Relaxed structures from a DFT study of Ba on Nb's site in Nb2O5 (C2/c)

They can include metastable forms and reference structures, such as a clean host or a free molecule. Learned potentials proposed many of the starting structures, and made any amorphous part.

A periodic cell (BaNb19O50, charge -1), relaxed in DD-RSH-CAM with forces of up to 0.35 eV/Å left:
70
Lattice="6.3972 -7.3394 0.0298 -7.8231 -2.4465 5.3619 -4.9713 -7.3394 -5.4214" pbc="T T T"
Nb -3.529 -10.979 -4.072
Nb -0.789 -13.524 -4.035
O -5.728 -7.089 -3.944
O -1.706 -10.144 -3.375
O -1.889 -14.983 -3.265
O -4.177 -9.488 -2.848
O 1.978 -11.756 -2.728
O -7.128 -9.996 -2.616
O -0.789 -7.584 -2.607
O -0.757 -12.442 -2.548
O -3.265 -11.849 -2.115
O 3.209 -9.408 -1.989
O -3.24 -7.021 -1.884
O -4.892 -14.921 -1.529
Nb -1.325 -10.952 -1.404
Nb -7.844 -8.503 -1.365
Nb -1.502 -6.1 -1.384
O -6.017 -12.665 -1.314
Nb 2.218 -10.933 -1.268
Nb -4.212 -8.521 -1.341
O -6.045 -7.946 -1.299
Nb 2.129 -6.031 -1.262
O 0.356 -5.505 -1.302
Nb -4.203 -13.113 -1.168
O 0.372 -10.265 -1.192
O -8.774 -12.053 -0.799
O -2.422 -9.439 -0.692
O -2.455 -4.547 -0.665
O -2.507 -14.351 -0.588
O 3.923 -7.016 -0.647
O 1.431 -2.778 -0.192
O -4.87 -10.081 -0.092
O -4.906 -5.145 -0.111
O 1.474 -7.584 -0.016
O -7.7 -14.526 0.089
O -1.55 -11.956 0.058
O -7.841 -9.525 0.078
O -1.438 -7.066 0.115
O -1.475 -2.211 0.085
O -10.161 -10.437 0.47
O -4.056 -12.664 0.699
O -3.947 -7.682 0.67
O 2.384 -5.186 0.664
Ba -11.479 -8.392 0.844
O -3.937 -2.752 0.751
O -6.725 -11.654 1.306
Nb -8.58 -11.033 1.291
Nb -2.142 -8.608 1.279
O -6.684 -6.749 1.347
Nb -4.882 -6.129 1.347
O -0.359 -9.203 1.43
Nb 1.468 -8.619 1.421
Nb -8.448 -6.118 1.353
O -0.342 -4.289 1.378
Nb -2.127 -3.683 1.366
Nb -5.019 -10.936 1.457
O -3.141 -10.072 2.037
O -3.103 -5.217 2.001
O -9.353 -7.522 2.125
O -5.586 -4.668 2.54
O -5.683 -9.517 2.596
O -2.217 -7.559 2.732
O 0.647 -7.058 2.694
O -8.502 -5.003 2.754
O -4.653 -7.04 3.401
O -4.637 -2.162 3.391
Nb -2.792 -6.161 4.034
Nb -5.625 -3.694 4.041
Nb -2.83 -10.941 4.053
O -7.408 -2.987 4.119

A periodic cell (BaNb19O50, charge -3), relaxed in DD-RSH-CAM with forces of up to 0.12 eV/Å left:
70
Lattice="6.3972 -7.3394 0.0298 -7.8231 -2.4465 5.3619 -4.9713 -7.3394 -5.4214" pbc="T T T"
Nb -0.78 -13.447 -4.075
Nb -3.467 -11.008 -4.069
O -5.747 -7.083 -3.987
O -1.652 -10.142 -3.384
O -1.895 -14.992 -3.273
O -4.18 -9.453 -2.868
O 2.051 -11.81 -2.633
O -7.171 -9.936 -2.584
O -0.781 -7.591 -2.625
O -0.786 -12.473 -2.5
O -6.132 -12.289 -2.129
O -3.281 -11.763 -2.093
O 3.225 -9.439 -1.942
O -3.227 -7.031 -1.855
Nb -4.338 -13.238 -1.485
Nb -1.343 -10.973 -1.395
Nb -7.865 -8.458 -1.376
Nb -4.225 -8.521 -1.345
O -6.061 -7.904 -1.304
Nb -1.484 -6.094 -1.346
Nb 2.163 -6.081 -1.305
O 0.359 -5.56 -1.323
Nb 2.226 -10.948 -1.18
O 0.379 -10.289 -1.209
O -8.656 -12.028 -0.837
O -2.428 -9.44 -0.683
O 3.902 -7.062 -0.652
O -2.687 -14.368 -0.64
O -5.797 -13.912 -0.552
O -2.421 -4.579 -0.565
O 1.567 -2.808 -0.21
O -4.889 -10.058 -0.114
O 1.476 -7.688 -0.075
O -4.92 -5.173 -0.084
O -7.985 -14.513 0.121
O -1.481 -11.946 0.082
O -7.841 -9.47 0.081
O -1.429 -7.083 0.141
O -1.492 -2.238 0.173
O -10.118 -10.472 0.473
O -3.949 -12.541 0.699
O -3.961 -7.707 0.688
O 2.301 -5.269 0.692
O -3.93 -2.806 0.844
Ba -11.444 -8.451 0.88
O -0.251 -4.228 1.164
O -6.679 -11.673 1.25
Nb -8.528 -11.041 1.274
Nb -2.137 -8.647 1.291
O -6.785 -6.737 1.291
Nb -8.577 -6.065 1.347
Nb -4.939 -11.011 1.391
O -0.366 -9.227 1.422
Nb 1.486 -8.608 1.426
Nb -4.966 -6.193 1.363
Nb -2.06 -3.833 1.571
O -3.127 -10.092 2.03
O -3.197 -5.313 2.01
O -9.383 -7.507 2.158
O -5.619 -4.691 2.535
O -5.66 -9.571 2.589
O 0.671 -7.043 2.605
O -2.188 -7.616 2.775
O -8.511 -5.027 2.8
O -4.687 -7.085 3.359
O -4.701 -2.125 3.45
Nb -2.594 -6.122 4.002
Nb -5.602 -3.727 4.044
Nb -2.842 -11.01 4.147
O -7.394 -3.034 4.162

A periodic cell (BaNb19O50, charge -2, net moment 1 μB), relaxed in DD-RSH-CAM with forces of up to 0.11 eV/Å left:
70
Lattice="6.3972 -7.3394 0.0298 -7.8231 -2.4465 5.3619 -4.9713 -7.3394 -5.4214" pbc="T T T"
Nb -3.476 -10.982 -4.065
Nb -0.856 -13.564 -3.969
O -5.706 -6.996 -4.027
O -1.654 -10.161 -3.36
O -1.885 -15.022 -3.231
O -4.17 -9.463 -2.879
O 2.038 -11.8 -2.664
O -7.165 -9.947 -2.592
O -0.78 -7.598 -2.606
O -0.79 -12.5 -2.481
O -6.091 -12.274 -2.121
O -3.308 -11.821 -2.099
O 3.226 -9.435 -1.955
O -3.227 -7.034 -1.856
Nb -4.412 -13.204 -1.447
Nb -1.335 -10.965 -1.39
Nb -4.228 -8.51 -1.352
Nb -7.874 -8.483 -1.322
O -6.067 -7.918 -1.316
Nb -1.456 -6.091 -1.344
Nb 2.193 -6.074 -1.311
O 0.385 -5.56 -1.302
Nb 2.236 -10.958 -1.207
O 0.375 -10.29 -1.205
O -8.651 -12.033 -0.851
O -2.434 -9.448 -0.694
O -2.658 -14.405 -0.595
O 3.923 -7.042 -0.642
O -2.422 -4.566 -0.592
O -5.965 -13.981 -0.547
O 1.558 -2.819 -0.222
O -4.889 -10.07 -0.114
O -4.916 -5.17 -0.096
O 1.499 -7.635 -0.008
O -1.5 -11.948 0.08
O -7.823 -9.505 0.12
O -1.428 -7.087 0.138
O -8.037 -14.425 0.165
O -1.489 -2.216 0.159
O -10.109 -10.51 0.476
O -3.998 -12.596 0.65
O -3.965 -7.711 0.671
O 2.422 -5.21 0.675
O -3.933 -2.781 0.833
Ba -11.361 -8.442 0.878
O -0.25 -4.222 1.145
O -6.679 -11.68 1.271
Nb -8.523 -11.057 1.302
Nb -2.158 -8.651 1.267
O -6.772 -6.745 1.289
Nb -4.966 -6.185 1.348
Nb -8.562 -6.077 1.327
Nb -4.941 -11.021 1.387
O -0.374 -9.247 1.407
Nb 1.438 -8.627 1.445
Nb -2.063 -3.768 1.505
O -3.138 -10.099 2.026
O -3.158 -5.29 1.979
O -9.354 -7.509 2.176
O -5.598 -4.692 2.526
O -5.649 -9.566 2.595
O -2.195 -7.62 2.739
O 0.673 -7.067 2.69
O -8.521 -5.016 2.768
O -4.648 -7.067 3.353
O -4.689 -2.137 3.462
Nb -2.595 -6.058 3.888
Nb -5.61 -3.736 4.043
Nb -2.839 -10.995 4.114
O -7.393 -3.034 4.144

A periodic cell (BaNb19O50, charge +2, atomic moments summing to 0.8 μB), relaxed in r2SCAN with forces of up to 0.55 eV/Å left:
70
Lattice="6.3972 -7.3394 0.0298 -7.8231 -2.4465 5.3619 -4.9713 -7.3394 -5.4214" pbc="T T T"
Nb -0.72 -13.657 -4.171
Nb -3.486 -10.952 -4.134
O -5.623 -7.214 -3.893
O -1.664 -10.194 -3.379
O -1.965 -14.937 -3.278
O -4.215 -9.49 -2.921
O 1.661 -11.857 -2.741
O -0.589 -12.495 -2.526
O -7.148 -10.019 -2.529
O -0.71 -7.632 -2.453
O -3.085 -11.833 -2.132
O 3.217 -9.471 -2.049
O -3.257 -6.972 -1.904
Nb -1.206 -10.894 -1.396
Nb -7.879 -8.539 -1.383
Nb -4.33 -8.459 -1.411
Nb -1.495 -6.122 -1.362
O -5.979 -12.696 -1.329
Nb 2.224 -10.993 -1.281
O -6.118 -7.774 -1.311
Nb 2.07 -6.032 -1.27
O 0.342 -5.343 -1.308
Nb -4.125 -13.039 -1.244
O 0.451 -10.089 -1.112
O -8.782 -11.942 -0.753
O -2.381 -9.412 -0.756
O -2.703 -14.379 -0.617
O 3.916 -7.047 -0.642
O -2.459 -4.524 -0.613
O 1.367 -2.848 -0.35
O -4.879 -10.089 -0.217
O -4.969 -5.185 -0.165
O 1.419 -7.586 -0.112
O -7.651 -14.559 0.128
O -1.486 -11.959 0.073
O -7.846 -9.444 0.195
O -1.411 -7.032 0.234
O -1.429 -2.247 0.166
O -10.263 -10.445 0.551
O -4.056 -12.668 0.69
O -3.914 -7.736 0.689
O 2.432 -5.202 0.658
Ba -11.482 -8.272 0.757
O -3.936 -2.812 0.759
Nb -2.176 -8.743 1.089
O -6.764 -11.764 1.235
Nb -8.592 -10.986 1.321
Nb -8.462 -6.157 1.341
Nb -5.074 -10.958 1.398
O -0.399 -9.336 1.403
Nb 1.436 -8.673 1.361
O -6.709 -6.901 1.352
Nb -4.923 -6.156 1.358
Nb -2.059 -3.763 1.392
O -0.278 -4.425 1.475
O -3.15 -10.091 2.04
O -3.058 -5.324 2.033
O -9.447 -7.537 2.147
O -5.739 -9.515 2.529
O -5.59 -4.655 2.486
O 0.487 -7.11 2.692
O -8.412 -5.037 2.792
O -1.808 -7.629 2.892
O -4.497 -7.08 3.375
O -4.724 -2.084 3.415
O -0.556 -7.844 3.466
Nb -2.827 -11.02 4.037
Nb -5.697 -3.669 4.045
Nb -2.854 -6.086 4.083
O -1.059 -10.228 4.183

A periodic cell (BaNb19O50, charge +2, atomic moments summing to 0.8 μB), relaxed in r2SCAN with forces of up to 0.89 eV/Å left:
70
Lattice="6.3972 -7.3394 0.0298 -7.8231 -2.4465 5.3619 -4.9713 -7.3394 -5.4214" pbc="T T T"
Nb -0.741 -13.645 -4.164
Nb -3.502 -10.953 -4.133
O -5.629 -7.183 -3.836
O -1.666 -10.208 -3.384
O -1.965 -14.952 -3.281
O -4.216 -9.484 -2.925
O 1.765 -11.836 -2.762
O -0.65 -12.481 -2.561
O -7.147 -10.022 -2.519
O -0.708 -7.64 -2.45
O -3.105 -11.817 -2.126
O 3.223 -9.448 -2.043
O -3.254 -6.974 -1.901
Nb -1.213 -10.896 -1.392
Nb -7.883 -8.54 -1.381
Nb -4.335 -8.456 -1.411
Nb -1.494 -6.122 -1.364
O -5.982 -12.705 -1.325
Nb 2.236 -10.988 -1.288
O -6.123 -7.771 -1.301
Nb 2.068 -6.04 -1.277
O 0.344 -5.346 -1.308
Nb -4.129 -13.042 -1.247
O 0.451 -10.103 -1.136
O -8.786 -11.947 -0.752
O -2.386 -9.412 -0.76
O -2.698 -14.375 -0.617
O 3.919 -7.041 -0.637
O -2.443 -4.519 -0.609
O 1.361 -2.853 -0.352
O -4.879 -10.085 -0.215
O -4.967 -5.184 -0.177
O 1.421 -7.593 -0.117
O -7.654 -14.565 0.119
O -1.474 -11.961 0.077
O -7.853 -9.447 0.198
O -1.411 -7.031 0.234
O -1.427 -2.231 0.182
O -10.266 -10.459 0.56
O -4.047 -12.665 0.69
Ba -11.476 -8.279 0.746
O -3.914 -7.734 0.684
O 2.427 -5.202 0.661
O -3.934 -2.812 0.774
Nb -2.178 -8.743 1.084
O -6.762 -11.765 1.231
Nb -8.587 -10.992 1.323
Nb -8.463 -6.158 1.345
Nb -4.924 -6.15 1.349
Nb -5.071 -10.963 1.398
O -0.402 -9.339 1.397
Nb 1.434 -8.676 1.361
O -6.707 -6.898 1.35
Nb -2.067 -3.758 1.395
O -0.286 -4.427 1.477
O -3.148 -10.086 2.043
O -3.059 -5.327 2.031
O -9.435 -7.55 2.139
O -5.742 -9.514 2.522
O -5.591 -4.654 2.484
O 0.498 -7.111 2.696
O -8.413 -5.039 2.796
O -1.792 -7.63 2.883
O -4.5 -7.084 3.37
O -4.729 -2.084 3.425
O -0.569 -7.848 3.466
Nb -2.83 -11.019 4.04
Nb -5.696 -3.674 4.046
Nb -2.859 -6.09 4.077
O -1.058 -10.229 4.196

A periodic cell (BaNb19O50, charge -1), relaxed in r2SCAN with forces of up to 0.24 eV/Å left:
70
Lattice="6.3972 -7.3394 0.0298 -7.8231 -2.4465 5.3619 -4.9713 -7.3394 -5.4214" pbc="T T T"
Nb -3.534 -10.994 -4.106
Nb -0.727 -13.536 -4.019
O -5.645 -7.185 -3.957
O -1.693 -10.195 -3.391
O -1.882 -14.987 -3.277
O -4.225 -9.478 -2.944
O 1.929 -11.735 -2.82
O -0.68 -12.49 -2.455
O -7.074 -10.007 -2.527
O -0.724 -7.619 -2.502
O -3.22 -11.808 -2.113
O 3.209 -9.373 -1.972
O -3.249 -6.965 -1.921
O -4.929 -14.913 -1.578
Nb -1.296 -10.948 -1.386
Nb -4.233 -8.502 -1.386
Nb -1.494 -6.092 -1.367
O -6.031 -12.564 -1.344
Nb 2.207 -10.932 -1.292
Nb -7.832 -8.482 -1.342
O -6.045 -7.807 -1.284
Nb 2.107 -6.005 -1.275
O 0.34 -5.357 -1.294
Nb -4.202 -13.083 -1.178
O 0.39 -10.133 -1.184
O -8.796 -12.001 -0.805
O -2.429 -9.414 -0.724
O 3.918 -6.973 -0.65
O -2.452 -4.514 -0.654
O -2.527 -14.321 -0.588
O 1.377 -2.804 -0.29
O -4.907 -10.107 -0.193
O -4.973 -5.169 -0.207
O 1.426 -7.589 -0.097
O -7.634 -14.516 0.159
O -1.51 -11.927 0.155
O -7.792 -9.503 0.169
O -1.399 -7.061 0.194
O -1.427 -2.205 0.173
O -10.212 -10.435 0.523
O -4.05 -12.687 0.744
O -3.952 -7.727 0.666
O 2.424 -5.224 0.678
Ba -11.47 -8.364 0.786
O -3.922 -2.794 0.772
O -6.738 -11.789 1.288
Nb -8.567 -11.035 1.314
Nb -2.135 -8.647 1.278
Nb -4.91 -6.146 1.318
Nb -5.043 -10.946 1.433
Nb 1.454 -8.631 1.396
O -6.702 -6.887 1.36
Nb -8.449 -6.135 1.388
O -0.326 -4.436 1.385
Nb -2.102 -3.706 1.396
O -0.353 -9.339 1.458
O -3.155 -10.139 2.021
O -3.118 -5.262 1.989
O -9.408 -7.58 2.109
O -5.75 -9.488 2.519
O -5.647 -4.639 2.451
O 0.593 -7.034 2.614
O -2.217 -7.604 2.791
O -8.454 -5.042 2.862
O -4.647 -6.992 3.401
O -4.63 -2.12 3.41
Nb -2.787 -6.148 4.043
Nb -5.647 -3.676 4.023
Nb -2.816 -10.927 4.085
O -1.013 -10.194 4.16

A periodic cell (BaNb19O50, charge +1, net moment 2 μB), relaxed in DD-RSH-CAM with forces of up to 0.11 eV/Å left:
70
Lattice="6.3972 -7.3394 0.0298 -7.8231 -2.4465 5.3619 -4.9713 -7.3394 -5.4214" pbc="T T T"
Nb -0.974 -13.424 -4.037
Nb -3.566 -10.886 -4.03
O -5.778 -7.227 -3.932
O -1.682 -10.16 -3.358
O -1.982 -14.938 -3.28
O 1.961 -11.792 -2.753
O -4.171 -9.457 -2.848
O -0.754 -12.497 -2.562
O -7.155 -9.977 -2.639
O -0.788 -7.576 -2.614
O -3.237 -11.802 -2.08
O 3.214 -9.406 -2.015
O -3.254 -7.01 -1.88
O -4.824 -14.911 -1.773
Nb -1.327 -10.868 -1.357
Nb -7.843 -8.542 -1.412
O -6.06 -7.901 -1.358
Nb -1.496 -6.111 -1.389
Nb 2.246 -10.958 -1.306
Nb -4.236 -8.48 -1.311
Nb 2.111 -6.032 -1.279
O 0.365 -5.479 -1.309
O -5.954 -12.815 -1.245
O 0.394 -10.272 -1.191
Nb -4.106 -13.049 -1.095
O -8.754 -12.035 -0.786
O -2.401 -9.42 -0.686
O -2.441 -4.54 -0.664
O -2.63 -14.359 -0.614
O 3.957 -7.025 -0.619
O 1.438 -2.787 -0.187
O -4.868 -10.054 -0.111
O 1.487 -7.602 -0.079
O -4.897 -5.154 -0.12
O -1.533 -11.981 0.022
O -7.724 -14.551 0.134
O -7.841 -9.5 0.054
O -1.432 -7.043 0.119
O -1.461 -2.211 0.083
O -10.158 -10.425 0.466
O -4.018 -12.592 0.726
O -3.928 -7.682 0.675
O 2.388 -5.197 0.7
O -3.924 -2.789 0.71
Ba -11.495 -8.375 0.811
O -6.725 -11.632 1.286
Nb -8.58 -11.034 1.287
Nb 1.472 -8.686 1.323
Nb -2.159 -8.584 1.312
O -6.674 -6.763 1.339
Nb -2.118 -3.71 1.346
O -0.355 -9.183 1.402
Nb -8.427 -6.114 1.376
Nb -4.885 -6.107 1.35
O -0.333 -4.296 1.418
Nb -5.035 -10.9 1.456
O -3.135 -10.055 2.039
O -3.081 -5.217 2.014
O -9.367 -7.502 2.108
O -5.58 -4.674 2.541
O -5.69 -9.482 2.568
O 0.629 -7.006 2.6
O -2.171 -7.559 2.779
O -8.461 -4.997 2.762
O -4.625 -7.042 3.437
O -4.671 -2.148 3.357
Nb -2.837 -10.953 4.042
Nb -5.633 -3.682 4.037
Nb -2.816 -6.172 4.073
O -7.403 -2.968 4.149
